Simulation summary

We ran r2SCAN+rVV10 on the (130) surface of Cs3Fe2AuAl2H12 in P-1 (no spin) and found that its VBM depth below vacuum is 4.08 eV.
We ran r²SCAN on a (10-11)-oriented surface of Ti2SnO6 in P-31m, trigonal and found that its VBM depth below vacuum is 7.66 eV.
We ran r²SCAN on a (0001)-oriented surface of Na2BaS2 in P-3m1, trigonal and found that its VBM depth below vacuum is 3.98 eV.
We ran r²SCAN on the (010) surface of Mg2AlTaN4 in Pc and found that its VBM depth below vacuum is 5.25 eV.
We ran r²SCAN on a (111)-oriented surface of ZnCo2O4 in P2/m, monoclinic (spin polarization neglected) and found that its VBM depth below vacuum is 4.85 eV.
When a (001)-oriented surface of Ca3MgGeN4 in Pnna, orthorhombic is calculated with r²SCAN, the VBM depth below vacuum is 3.29 eV.
When the (010) surface of PbZnO2 in Pbca is calculated with r²SCAN, the VBM depth below vacuum is 4.05 eV.
When a (011)-oriented surface of Ga3OCl5 in P2_1/c, monoclinic is calculated with r2SCAN+rVV10, the VBM depth below vacuum is 7.18 eV.
As measured, GeS (orthorhombic (GeS-type, Pnma)) has an ionisation energy of 5.7 eV (photoemission). When a (100)-oriented surface of rocksalt GeS in Fm-3m, cubic is calculated with r²SCAN, the VBM depth below vacuum is 4.38 eV.
When a (10-11)-oriented surface of SrIr2O6 in P-31m, trigonal is calculated with r²SCAN, the VBM depth below vacuum is 5.30 eV.
When the (11-1) surface of V5S8 in C2/m is calculated with r²SCAN, the VBM depth below vacuum is 5.52 eV.
We ran r²SCAN on a (010)-oriented surface of CuSi2P3 in Cc, monoclinic and found that its VBM depth below vacuum is 4.97 eV.
We ran r²SCAN on a (001)-oriented surface of BaMgPt2O6 in C2/m, monoclinic and found that its VBM depth below vacuum is 2.37 eV.
When the (20-23) surface of NiAs-type MgPo in P63/mmc is calculated with r2SCAN+rVV10, the VBM depth below vacuum is 4.78 eV.
We ran r²SCAN on a (011)-oriented surface of Y2Sc2Te2Se3S2 in P-1, triclinic and found that its VBM depth below vacuum is 5.50 eV.
When a (100)-oriented surface of Ba2Sn in C2/m, monoclinic is calculated with r²SCAN, the VBM depth below vacuum is 2.01 eV.
When a (20-1)-oriented surface of beta-BiI is calculated with r2SCAN+rVV10, the VBM depth below vacuum is 5.48 eV.
We ran r²SCAN on a (110)-oriented surface of MgSb2O4 in P4_2/mbc, tetragonal and found that its VBM depth below vacuum is 6.26 eV.
When a (130)-oriented surface of Ga2TeSe2 in Imm2, orthorhombic is calculated with r2SCAN+rVV10, the VBM depth below vacuum is 5.81 eV.
We ran r²SCAN on a (201)-oriented surface of La2MgO4 in Pbam, orthorhombic and found that its VBM depth below vacuum is 3.89 eV.
We ran r2SCAN+rVV10 on a (001)-oriented surface of MgBe4Se5 in P2_1, monoclinic and found that its VBM depth below vacuum is 6.45 eV.
When a (11-20)-oriented surface of LaY3Rh3PtSbTe3 in R3m, rhombohedral is calculated with r2SCAN+rVV10, the VBM depth below vacuum is 3.69 eV.
We ran r²SCAN on a (001)-oriented surface of Ga2OF4 in P2_1/c, monoclinic and found that its VBM depth below vacuum is 7.44 eV.
When a (110)-oriented surface of Ag2AuTaS4 in Pmn2_1, orthorhombic is calculated with r2SCAN+rVV10, the VBM depth below vacuum is 5.70 eV.